First-principles data

SnGeO<sub>4</sub> (Cmmm, No. 65) by G0W0@r2SCAN, before the exciton → computed fundamental gap from G0W0 without electron–hole interaction 3.45 eV
(201)-oriented TiTa<sub>2</sub>B<sub>2</sub> surface (P4/mbm, No. 127) by RPBE → DFT (RPBE) adsorption energy for C* 0.93 eV
Mg<sub>3</sub>(AsO<sub>4</sub>)<sub>2</sub> (magnesium orthoarsenate) (Cmce, No. 64), V<sub>O</sub><sup>0</sup> defect by r2SCAN+U → M<sub>tot</sub>(with vacancy) − M<sub>tot</sub>(pristine) 0.00 μB
La<sub>24</sub>YIn<sub>7</sub>O<sub>48</sub> (Cm, No. 8) by r2SCANh → net magnetization 0.00 Bohr magnetons per atom
Nb<sub>4</sub>SiTe<sub>4</sub> (Pbam, No. 55) by r2SCAN → shear modulus G 13 GPa, elastic modulus (E) 31 GPa
SrLaAlO<sub>4</sub> (LSAO) (P2<sub>1</sub>2<sub>1</sub>2<sub>1</sub>, No. 19) by PBEsol ΔSCF, scaled to measurement → estimated energy of the first Ce³⁺ 4f–5d absorption band 3.31 eV
pyrochlore mercury pyroantimonate by PBEsol → net magnetization 0.00 Bohr magnetons per atom
TaIrSi (Pnma, No. 62) by r2SCAN → volume 14.7 Å³/atom; vs experimental value: volume = 14.64 Å³/atom (diffraction)
(001)-oriented MgV<sub>4</sub>O<sub>8</sub> surface (Imm2, No. 44), on: anion, u: V 3 by r2SCAN+U with 3 eV on V → ΔE_H* (anion site) -1.23 eV
Sb<sub>2</sub>SiTe<sub>4</sub> (R-3m, No. 166), N<sub>i</sub> defect by the study of a defect (r2SCAN+rVV10, against HSE06's band edges) → defect formation energy at mid-gap under the most favorable growth conditions 3.09 eV, ΔE<sub>f</sub> of the interstitial (E<sub>F</sub> at mid-gap, μ of the pure element) 0.77 eV
Zr<sub>2</sub>Co (Fd-3m, No. 227) by r2SCAN → E<sub>f</sub> -0.10 eV per atom; vs experimental value: Zr2Co (I4/mcm): formation enthalpy = -79.19 kJ/mol (298 K, direct synthesis calorimetry)
AgSnTe2 (R-3m) by r2SCAN+rVV10 → net magnetization 0.00 Bohr magnetons per atom